DFT results

formula	space group	method	remark	result	experiment
orthorhombic TbMnO₃	-	LDA	4f moments left out	spin moment of Mn 2.77 μB	ordered moment 3.9 μB (single crystal, for Mn, 15 K, neutron diffraction)
cubic Cs₂KMnF₆	-	r2SCAN	-	spin moment of Mn 3.26 μB	-
MnAl₂O₄ spinel	-	HSE06	-	spin moment of Mn 4.01 μB	ordered moment 3.7 μB (spinel, for Mn, neutron diffraction)
Ru2MnGe	Fm-3m	optB86b-vdW	-	spin moment of Mn 2.99 μB	ordered moment 3.8 μB (for Mn, neutron diffraction)
HoMnO3	P63cm	vdW-DF-cx	4f moments left out	spin moment of Mn 3.03 μB	ordered moment 3.5 μB (hexagonal, for Mn, 4.2 K)
SrMn₂As₂	P-3m1	revTPSS	-	spin moment of Mn 3.66 μB	ordered moment 3.6 μB (for Mn, give or take 0.2, at 5 K, by neutron diffraction, on a single crystal)
Na₂MnGe₂Se₆	I4/mcm	BLYP	-	spin moment of Mn 4.17 μB	-
L21 Ru₂MnSi	-	vdW-DF-cx	-	spin moment of Mn 2.91 μB	-
Mn2Mo3O8	P63mc	r2SCAN+D3	D3 may have made this false	spin moment of Mn 4.05 μB; spin moment of Mo 0.01 μB	ordered moment 4.2 μB (for Mn, 2 K, neutron powder diffraction)
Nowotny chimney-ladder Mn₁₅Si₂₆	-	HSE06+D3	-	spin moment of Mn 2.10 μB	-
Heusler Mn₂VGa	Fm-3m	r2SCAN+D3	-	spin moment of Mn 3.31 μB; spin moment of V 1.95 μB	ordered moment 1.28 μB (for Mn, with roughly 8% anti-site disorder, at 6 K, by neutron diffraction), ordered moment 0.71 μB (for V, 295 K, neutron diffraction at room temperature)
hexagonal Mn₃Ge	-	r2SCAN+D4	-	spin moment of Mn 3.62 μB	ordered moment 2.2 μB (hexagonal, breathing kagome, for Mn, 10 K, polarized neutron diffraction)
LuMnO₃	P6₃cm	HSEsol	-	spin moment of Mn 3.20 μB	ordered moment 3.3 μB (for Mn, 10 K, neutron powder diffraction)
Heusler Cu₂MnIn	-	revTPSS	-	spin moment of Mn 3.62 μB	-
blythite (Mn₅Si₃O₁₂)	-	r2SCAN0	-	spin moment of Mn 4.42 μB	-
MnIrSn	F-43m	MS2	-	spin moment of Mn 3.76 μB	-